compound	symmetry	method	remark	result	measured
calcite CaCO3	R-3c	vdW-DF3-opt2	-	elastic constant C33 87.6 GPa; elastic constant C44 35.7 GPa; elastic constant C66 47.5 GPa	C33 83.1 GPa (calcite, single crystal, 298 K), C44 32.69 GPa (calcite, single crystal, 300 K), C66 43.3 GPa (calcite, single crystal)
HgF	I4/mmm	LAK	-	volume 19 Å³ per atom	volume 18.25 Å³/atom (diffraction)
Rb2Zn3(SeO3)4	P21/c	r²SCAN0	-	lattice constant a 14.031 Å; lattice constant b 7.056 Å; lattice constant c 14.881 Å; cell angle β 95.21 degrees	-
khatyrkite (copper dialuminide)	-	DFT (LDA)	-	formation energy -0.2 eV per atom	formation enthalpy -40.2 kJ/mol (θ)
α-antimony telluride	-	PET-MAD, harmonic, on a structure that the potential relaxed and DFT didn't	without LO-TO splitting	highest zone-center phonon 175 cm⁻¹	highest zone-centre phonon 165 cm⁻¹ (rhombohedral, Raman spectroscopy)
diopside (calcium magnesium metasilicate)	C2/c	r²SCAN+rVV10	-	calculated least direct gap 5.96 eV	-
FeSi-type OsSi	P213	SCAN	-	calculated least direct gap 0.65 eV	band gap 0.34 eV (cubic FeSi type, 300 K)
TiAl3-type VPt<sub>3</sub>	-	vdW-DF2	-	volume 16 Å³ per atom	volume 14.36 Å³/atom (diffraction)